Calculated properties

ZrS2 (P-3m1)
functional: r2SCAN
calculated energy band gap: 0.95 eV
experimental value: band gap = 1.7 eV (1T)

rock-salt gallium(III) arsenide (Fm-3m, No. 225)
functional: CHGNet 0.3.0 (machine-learned potential)
bulk modulus: 44 GPa
experimental value: GaAs (zincblende, F-43m): bulk modulus = 78.9 GPa (low-temperature limit)